Formula & Symmetry & Method & Remark & Bulk over shear modulus & Longitudinal sound speed [km/s] & Transverse sound speed [km/s] & Mean sound speed [km/s] & Debye temperature [K] & Minimum lattice thermal conductivity [W/(m K)] & experimental value \\
\hline
CuMg$_2$TeO$_6$ & P1 & r2SCAN & - & 2.16 & 6.61 & 3.54 & 3.95 & 534 & 1.6 & - \\
RhSn$_4$ & P3$_1$21 & r2SCAN & metallic, and in good metals electrons carry most of the heat & 2.02 & 4.03 & 2.20 & 2.45 & 256 & 0.57 & Debye temperature 270 K (single crystal, calorimetric, low-temperature specific heat) \\
HfV$_6$Sn$_6$ & P6/mmm & r2SCAN & metallic, and in good metals electrons carry most of the heat & 1.33 & 5.20 & 3.19 & 3.52 & 398 & 0.93 & - \\
Ca$_2$AgRuO$_6$ & R3 & r2SCAN & - & 2.55 & 5.53 & 2.81 & 3.14 & 403 & 1.1 & - \\